First-principles data

At the HSE level, Sr3SbBr3 (#214) shows a computed smallest valence-to-conduction band separation at the same k-point of 2.28 eV.

At the r²SCAN level, the (22-1) face of SbO(PO4) (#15) (remark: may be polar) shows a surface energy per unit area of 1.31 J m-2.

At the r²SCAN+rVV10 level, Th2Bi (#139) shows an atomic volume of 31.6 Å³ per atom.

At the r²SCAN+U level, a Ba4Mn3Hf(PO4)8(11-1) slab (#12) shows a surface energy per unit area of 0.73 J m-2.

According to r²SCAN, a Mo3IrZn(100) slab (#65) has an E_ad (intact CH4, r2SCAN) of -0.12 eV.

According to r²SCAN, Na2CoN (P-3m1) has a formation energy per atom of -0.12 eV/atom.

At the r²SCAN+rVV10 level, La3PbC (Pm-3m) shows a mass density of 7.44 g/cm³, a ΔE vs. competing phases of -29 meV atom⁻¹, an atomisation energy per atom of 5.28 eV/atom and a density of states at the Fermi energy of 0.49 per eV per atom.

According to r²SCAN, CsPaO3 (#194) has an atomic volume of 18.9 Å³ per atom.

At the r²SCAN+rVV10 level, Sr3ZrO5 (#127) shows a compression modulus of 112 GPa.

At the r²SCAN level, Sc2Nb5Ga3Al20 (#38) shows a compression modulus of 116 GPa.

At the band alignment in G0W0 (on r²SCAN's bands) level, an In2(O2)F4(001) slab (#12) shows an ionization energy (G0W0) of 9.34 eV and an electron affinity χ at the G_0W_0 level of 4.48 eV.

At the a learned potential, on a structure that the potential relaxed and DFT didn't level, sodium tetrasilicate (Na2Si4O9) (#12) shows a mean atomic volume of the structure optimised with a machine-learned potential and not with DFT of 13.93 Å³ per atom, an energy of formation ΔE_f from a machine-learned interatomic potential at the geometry optimized with that potential rather than DFT of -2.959 eV/atom and a ΔE_MLIP vs. competing phases (MLIP-relaxed, not DFT-relaxed) of 36 meV atom⁻¹.

According to HSE, anti-K2NiF4-type Ca4As2O has a computed smallest valence-to-conduction band separation at the same k-point of 2.20 eV and a computed electronic band gap E_g with SOC included of 1.84 eV.

At the r²SCAN level, half-Heusler ZrNiSi shows a G of 91 GPa and a modulus of elasticity of 228 GPa.

According to r²SCAN, KTi4GeO2Te2 (#99) has a compression modulus of 54 GPa.

At the HSE level, CdPdSn2O7 (#63) shows a computed bandgap of 2.63 eV.

At the r²SCAN level, Fe2MnGe (#123) shows an atomic volume of 12.3 Å³ per atom.

At the GGA-PBEsol level, Ba2Ge2C3 (#12) shows a net magnetic moment μ of 0.00 μB/atom.

According to r²SCAN, ScHfAu2 (Fm-3m) has a mass density of 13.23 g/cm³, a ΔE vs. competing phases of 93 meV atom⁻¹, an atomisation energy per atom of 4.94 eV/atom and a density of states at the Fermi energy of 0.88 per eV per atom.

In the lab, NbRhSi (Pnma) shows a volume of 14.48 Å³/atom (diffraction). At the r²SCAN level, NbRhSi (#62) shows an atomic volume of 14.6 Å³ per atom.

According to r²SCAN, a Ru3Pt2(001) slab (#129) has a surface energy per unit area of 1.77 J m-2.

At the r²SCAN level, ordered Ta0.8Nb0.2Re (#139) shows a computed bandgap of 0.00 eV.

At the r²SCAN+rVV10 level, BiScSe (P4/nmm) shows a G of 35 GPa and a modulus of elasticity of 87 GPa.

At the r²SCAN level, Ba2VAs3 (#62) shows a net magnetic moment μ of 0.00 μB/atom.

At the GGA-PBEsol level, SrZn15S16 (#6) shows a formation energy per atom of -0.87 eV/atom.

According to r²SCAN+rVV10, the (110) surface of Pd2CuAg (P4/mmm) has a surface energy per unit area of 1.84 J m-2.

At the r²SCAN level, Cu2InS3 (#9) shows a ΔE vs. competing phases of 10 meV atom⁻¹, an atomisation energy per atom of 3.70 eV/atom and a density of states at the Fermi energy of 0.55 per eV per atom.

According to r²SCAN, Pt14AlGe (#123) has a formation energy per atom of -0.24 eV/atom.

According to r²SCAN, Bi4PdO5(SO4)2 (P-4) has a mass density of 6.18 g/cm³, a ΔE vs. competing phases of 169 meV atom⁻¹ and an atomisation energy per atom of 4.02 eV/atom.

According to r²SCAN, a Co3Ga4(001) slab (#119) (slab: large) has a C adsorption energy (r2SCAN) of 2.61 eV, an O adsorption energy (r2SCAN) of -0.60 eV and a difference in adsorption energies (C minus O) at the r²SCAN level of 3.21 eV.

As measured, SnO2 (Pbcn) has a bulk modulus of 208 GPa (powder, X-ray diffraction in a diamond anvil cell). At the r²SCAN+rVV10 level, α-PbO2-type SnO2 (Pbcn) shows a compression modulus of 204 GPa.

According to r²SCAN, Fe9Ga (P4/m) has a net magnetic moment μ of 2.32 μB/atom.